Simulation summary

* orthorhombic SiSe2 in Ibam, +3% biaxial strain in the (001) plane, other dimensions held: DFT-LDA (remark: without LO-TO splitting) maximum zone-center phonon frequency (no LO-TO splitting) 505 cm^-1 [experiment: unstrained SiSe2 (bulk chain structure of edge-sharing tetrahedra, Ibam): highest zone-centre phonon 515 cm⁻¹ (Raman)]
* Li2PbGeS3Se in Cc: PET-OMat-S (machine-learned potential) average volume per atom 22.4 A^3/atom
* BiI6InK2 in R3: r²SCAN calculated band gap 1.43 eV
* N3RuTa2 in P-6: GGA-PBEsol calculated band gap 0.00 eV